First-principles data

formula  symmetry  case  method  average volume per atom [Å3/atom]  expt.
β-brass (CuZn)  -  -1.2% biaxial strain parallel to (110)  PBEsol  12.2  unstrained CuZn (Pm-3m): volume 12.77 Å³/atom (diffraction)
alpha-Sn  Fd$\bar{3}$m  -  LDA  33.0  volume 34.19 Å³/atom (diffraction)
CsPbSnF5  Fmmm  -  LDA  18.5  -
tetragonal GeZrO$_4$  P4/mmm  -  SevenNet-l3i5 (machine-learned potential)  10.5  GeZrO4 (I41/a): volume 10.41 Å³/atom (diffraction)
orthorhombic GaSc$_3$N$_4$  Pmm2  -  PBE  13.1  -
CsCl-type TaMo  -  -  PBEsol  16.3  -
orthorhombic HfTi$_3$O$_8$  Immm  +2.25% biaxial strain parallel to (001)  AM05  11.3  -
zabuyelite (Li$_2$CO$_3$)  -  -  PET-OMat-S (machine-learned potential)  10.1  volume 9.74 Å³/atom (diffraction)
chalcopyrite ZnSnAs2  I-42d  -  r2SCAN  25.2  volume 25.04 Å³/atom (diffraction)
PtO  P42/mmc  -  PBEsol  12.7  volume 12.34 Å³/atom (diffraction)
orthorhombic Li$_2$Ca$_2$SbAs  Pmm2  -  MACE-MPA-0 (machine-learned potential)  23.7  -
Fe6PtPd  P4/mmm  -  EAM (force field)  12.3  -